DFT results

Cd3 Pb1 S2 Se2 (No. 139) by DFT (r2SCAN) → energy of formation -0.64 eV/atom
CuAu-type NiPt by rev-vdW-DF2 (remark: doubtful: it includes the strain energy of another functional's geometry) → energy of formation -0.08 eV/atom; vs measured: Pt0.5Ni0.5 (alloy, Fm-3m): formation enthalpy -9.264 kJ/mol (298 K, solid solution, from solid Pt and Ni)
(001)-oriented PbCl2-type strontium fluoride surface, 7.4 Å thin film by DFT (PBEsol) → electron affinity 1.15 eV
Al2 La1 O6 Y1 (No. 155), neutral Al vacancy, 40-site supercell by DFT (PBE) → net spin moment of the cell 2.999 μB, largest spin moment on one atom 0.362 μB
MnPS$_{3}$ (manganese phosphorus trisulfide), free-standing 2D crystal by hybrid DFT (HSE06) (remark: not the ground state) → net moment 1.00 μB/atom
SnSi3 (P3m1), (11-20) surface, 4.0 Å film, hydrogen-capped by hybrid DFT (HSE06) → electron affinity 2.44 eV
YIn3Al4O12 (R3) by DFT (PBEsol) → energy of mixing from InAlO3 and YAlO3 in the R32 structure -1.612 meV/atom
(110)-oriented cubic indium phosphide surface (No. 216), 10.5 Å thin film by DFT (r2SCAN) → theoretical band gap 1.37 eV; vs measured: bulk InP (cubic (-43m), F-43m): band gap 1.35 eV
ordered Ga$_{0.8}$Al$_{0.2}$As (No. 160), neutral Ga vacancy (site 4 of 4), relative to the pure elements, supercell of 40 atoms by DFT (r2SCAN) (remark: doubtful) → defect formation energy 3.68 eV
Ge1 Sb2 Se2 Te2 (No. 160), free-standing 2D crystal, 1-layer slab by hybrid DFT (HSE06) (remark: doubtful) → ionization energy 6.13 eV
(11-20)-oriented rhombohedral lanthanum gallate surface, 5.6 Å thin film by revPBE+D3(BJ) → ionization energy 5.69 eV
Al2 As2 Ga1 Sb1 (No. 22) by DFT (LDA) → mean electron mass 0.05 m_e
(100)-oriented C1 Ca1 O1 surface (No. 107), 7.2 Å thin film by PBE+D3 → work function 2.76 eV
BaZrO$_{3}$ (barium zirconate) (No. 140), (100) surface plane, 11.9 Å thin film by DFT (r2SCAN) → theoretical smallest direct gap 4.105 eV; vs measured: bulk BaZrO3 (cubic perovskite, Pm-3m): smallest direct gap 4.86 eV (UV-visible transmittance)
ordered RuGe$_{0.5}$Si$_{0.5}$ (No. 4) by PET-OMAD-S (machine-learned potential) (remark: without LO-TO splitting) → top optical phonon 418 cm-1
Se4 Ta1 W1 (No. 8), free-standing 2D crystal, 2L by DFT (PBE) → work function 5.34 eV